First-principles data

Formula; Symmetry; System; Method; Remark; Result; measured
GaBAsSb; P3m1, no. 156; -; PBEsol; without LO-TO splitting; highest-frequency Γ mode without LO–TO splitting 711 cm⁻¹; -
GaScO3; R-3; on the lattice of GaAlO3; SevenNet-0 (machine-learned potential); -; wavenumber of the lowest-lying optical phonon at the Brillouin zone centre (negative if imaginary) 200.3 cm⁻¹; -
LaTaN2O; Fmmm; -1% uniaxial strain along [010]; PBE; -; theoretical smallest direct gap 0.938 eV; unstrained LaTaN2O (alloy, Imma): band gap = 2.0 eV (optical measurement)
TiWCu2; P4/mmm, no. 123; -; PBE; -; theoretical bandgap 0.0 eV; -
W4Ag3; Fmm2, no. 42; -4.5% uniaxial strain along [001]; r2SCAN; -; "lattice parameter a 3.244 Å; unit-cell edge length b 4.411 Å; lattice parameter c 31.36 Å; ρ_calc 15.68 g/cm³; nearest-neighbor distance averaged over all atoms 2.721 Å; shortest Ag–X distance (X in the first shell) 2.737 Å"; -
HfTaN2; P4/mmm, no. 123; -; PBEsol; -; "ρ_calc 14.79 g/cm³; nearest-neighbor distance averaged over all atoms 2.216 Å; lattice parameter a 3.134 Å; lattice parameter c 4.431 Å; average Ta-site bond length (6 nearest neighbors) 2.216 Å"; -
Ag2Cu3NiSn2; R3m, no. 160; at 3 GPa; vdW-DF-cx; -; theoretical bandgap 0.0 eV; -
ordered GaAs0.25Sb0.75; Amm2, no. 38; -; PBE; without LO-TO splitting; highest-frequency Γ mode without LO–TO splitting 220 cm⁻¹; -
In2Ga2AlAs5; R3m, no. 160; +3% biaxial strain in the (0001) plane, other dimensions held; PBEsol; -; "total energy per atom referenced to zero strain 19.30 meV/atom; mean in-plane stress (negative in compression) 3.935 GPa"; -
CdHgZnTe3; P3m1, no. 156; -; MACE-MPA-0 (machine-learned potential); -; "elastic stiffness coefficient c44 12.02 GPa; ν_H 0.329; isotropic aggregate V_P 3.028 km/s; S-wave velocity of the polycrystalline material 1.530 km/s; θ_D from elastic constants 156.9 K"; -
CoNiGe2; P21; on the lattice of CoPdGe2; r2SCAN; -; electronic density of states near the Fermi level (within about 0.2 eV) 0.512 states/eV per atom; -
GeC7; P-6m2, no. 187; -; PBE+D3(BJ); -; mean atomic volume 11 Å³ per atom; -
ordered In0.5Al0.5Te; R-3m, no. 166; -1.2% uniaxial strain along [11-20]; PBE; -; "electronic density of states near the Fermi level (within about 0.2 eV) 0.179 states/eV per atom; Fermi velocity averaged over the Fermi surface 6.825 10⁵ m/s; total energy per atom referenced to zero strain 0.537 meV/atom; uniaxial tensile stress (negative in compression) -0.531 GPa"; -
CaCu2O2; I41/amd; +2.25% shear strain between [110] and [001]; PBE; -; nearest-neighbor distance averaged over all atoms 1.941 Å; -
YAlSi2O7; C2, no. 5; -; PBE; -; electron effective mass m* 0.48 m0; -
FeSe; P4/nmm, no. 129; +3% uniaxial strain along [110]; rev-vdW-DF2; doubtful; mean lateral strain ε_lat -0.793 %; -